First-principles data

We ran DFT-PBE on neutral B at an interstitial site in ordered Mg1.5Zn0.5In (space group P-62m, no. 189) (supercell size: 36 atoms) and found that its density of states within about 0.4 eV of the Fermi level is 0.401 states/eV per atom.
As measured, Ag (phase not stated) has a mean surface energy of 1.12 J/m² (at melting point). When the (11-20) surface of hcp Ag (space group P63/mmc) (8.6 Å film) is calculated with DFT-PBE (remark: doubtful: it includes the strain energy of another functional's geometry), the surface energy is 0.89 J/m2.
When ordered Hf0.5Ti0.5GeSi (space group F222, no. 22) is calculated with DFT (r2SCAN), the volume is 15.9 Å³/atom.
When the intermetallic MgZr (11-20) surface (space group R-3m, no. 166) (7.6-Å-thick slab) is calculated with DFT-PBEsol, the surface energy is 1.45 J/m2.
When Br substituting for Se (3-fold site) in ordered Sb2Se1.5Te1.5 (space group P-1, no. 2) (substituted fraction x = 1/9) is calculated with DFT-PBE, the substitution energy is -0.21 eV.
When a (100) slab of BaCuNiAs2 (barium copper nickel arsenide) (space group I-4m2, no. 119) (6.3-Å-thick slab) is calculated with DFT-PBE, the surface energy is 0.74 J/m2.
We ran vdW-DF-C09 on a (010) slab of HfVSi4 (hafnium vanadium silicide) (space group Amm2, no. 38) (5.4-Å-thick slab) and found that its density of states within about 0.2 eV of the Fermi level is 0.709 states/eV per atom.
When N substituting for C (site 2 of 6) in HfSi5C6 (space group Pm) (1 in 12) is calculated with MACE-MPA-0 (machine-learned potential), the substitution energy is -1.55 eV.
When a neutral Li interstitial in InVC2 (space group P3m1) (36-atom cell) is calculated with DFT-PBEsol, the largest shift of a host atom is 0.118 Å.
When Zn substituting for In (next to 1 As and 3 P) in In3P2As (space group P3m1) (8.33% Zn) is calculated with DFT-PBEsol, the lattice constant a is 4.155 Å, the lattice constant c is 10.27 Å, the mean distance from the doped site to its 4 nearest neighbours is 2.409 Å and the change in volume per atom is -2.243 %.
As measured, RbH (Fm-3m) has a volume of 27.50 Å³/atom (diffraction). When rock-salt rubidium hydride (space group Fm-3m, no. 225) is calculated with DFT-PBE, the volume is 28.0 Å³/atom.
When the intermetallic Zr2Zn (100) surface (space group I4/mmm, no. 139) (6.6-Å-thick slab) is calculated with DFT (r2SCAN) (remark: doubtful: it includes the strain energy of another functional's geometry), the surface energy is 1.88 J/m2.
We ran HSE06@PBE on the Ca3BN3 (110) surface (space group P4/mmm, no. 123) (5.0-Å-thick slab) and found that its ionization energy is 3.60 eV.
We ran PBE+D3 on Al5BN4P2 (space group P3m1, no. 156) and found that its density of states within about 0.4 eV of the Fermi level is 0.121 states/eV per atom.
When the intermetallic CaAg (010) surface (space group Cmcm, no. 63) (17.1-Å-thick slab) is calculated with DFT (r2SCAN) (remark: doubtful), the density of states within about 0.2 eV of the Fermi level is 0.635 states/eV per atom.
When a neutral Sn-on-S antisite in PbSnSSe (space group R3m) (28-atom cell, from the pure elements) is calculated with PET-MAD-S 1.6 (machine-learned potential), the defect formation energy is 2.30 eV.
When a neutral Zr-on-Hf antisite defect (next to 3 C and 3 N) in Hf2ZrC2N (space group P3m1, no. 156) ((0001) biaxial strain ε = +2.4%, 24-atom cell, relative to the pure elements) is calculated with PET-MAD-S 1.6 (machine-learned potential), the defect formation energy is 0.01 eV.
We ran PET-MAD-S 1.6 (machine-learned potential) on ordered Cd0.5Zn0.25Hg0.25Se (space group Pc, no. 7) and found that its bulk modulus is 50 GPa.
When ordered Zr0.75Ti0.25N (space group P4/mmm, no. 123) (ε_biaxial = +0.75%, strain plane (001)) is calculated with DFT-PBE, the density of states within about 0.4 eV of the Fermi level is 0.394 states/eV per atom.
When a (100) slab of Zr2Ti2NbN5 (zirconium titanium niobium nitride) (space group C2/m, no. 12) (13.6-Å-thick slab) is calculated with DFT-PBE, the density of states within about 0.2 eV of the Fermi level is 0.480 states/eV per atom.
We ran DFT-PBEsol on the iron trigallide (100) surface (space group P42/mnm, no. 136) (12.4-Å-thick slab) (remark: doubtful) and found that its mean distance to the nearest neighbour is 2.363 Å, its distance between the film's outermost nuclei is 10.83 Å and its shortest distance between two atoms is 2.243 Å.
When the fct PtFe (110) surface (9.5-Å-thick slab) is calculated with AM05, the work function is 4.72 eV.
When intermetallic Fe3Co2Ni (space group P4/mmm, no. 123) is calculated with DFT-PBE, the net moment is 2.09 μB/atom.
When a neutral Si vacancy (site 5 of 6) in Si2CGe (space group P3m1, no. 156) (supercell size: 36 atoms) is calculated with DFT-PBEsol, the largest shift of a host atom is 0.460 Å.
When a nanosheet of MnBi2Te4 (manganese bismuth telluride) (space group R-3m, no. 166) (1-layer) is calculated with PBE+D3(BJ), the mean electron mass is 0.71 m_e.
We ran MACE-MPA-0 (machine-learned potential) on a (11-20) slab of Pd2BiSb (palladium bismuth antimonide) (space group P-6m2, no. 187) (10.5-Å-thick slab) and found that its surface energy is 0.67 J/m2.
Experimentally, GaSe (P63mc) has a hole mass of 2.16 m_e (film, 1 layer, in the basal plane, room-temperature ARPES). When δ-GaSe (space group P63mc) is calculated with revPBE+D3(BJ), the hole mass (harmonic mean over directions) is 0.272 m_e.
When a (001)-oriented film of intermetallic MoPt2 (approx. thickness 12 Å, Ag instead of the outermost Pt) is calculated with optB88-vdW, the work function is 4.90 eV.
We ran PBE+D3(BJ) on a neutral O vacancy (site 2 of 6) in ordered Al1.5Ga0.5O3 (space group Cm, no. 8) (vs. pure elements, 30 atoms/cell) (remark: doubtful: it includes the strain energy of another functional's geometry) and found that its defect formation energy is 5.91 eV.
We ran HSE06@PBE on a nanosheet of ordered GaTeCl0.5I0.5 (space group P2/m, no. 10) (thickness of 3 layers) (remark: doubtful) and found that its electron affinity is 4.22 eV.
When a nanosheet of Hf3Se5S (space group P31m, no. 157) (1-layer) is calculated with rev-vdW-DF2, the computed smallest direct gap is 1.528 eV.
We ran DFT-PBE on the ordered Ga0.75Al0.25N (11-20) surface (space group P3m1, no. 156) (6.4-Å-thick slab) and found that its surface energy is 1.74 J/m2.